Simulation summary

formula & symmetry & system & measured & functional & remark & highest-frequency Γ mode without LO–TO splitting [cm^-1] \\
\hline
CaH2O2 & - & 2D form, under an in-plane biaxial strain of +3% & - & GGA-PBE & without LO-TO splitting & 3778 \\
GaP & R-3m & +2% biaxial strain in the (11-20) plane & unstrained GaP (zinc blende, F-43m): highest zone-centre phonon = 367.3 cm⁻¹ (300 K, Raman scattering) & r2SCAN+D4 & without LO-TO splitting & 450 \\
rhombohedral Ti3VC2N2 & R-3m, no. 166 & - & - & GFN1-xTB (tight binding) & without LO-TO splitting & 581 \\
orthorhombic TaNbSi2 & Immm, no. 71 & - & - & GGA-PBEsol & without LO-TO splitting & 402 \\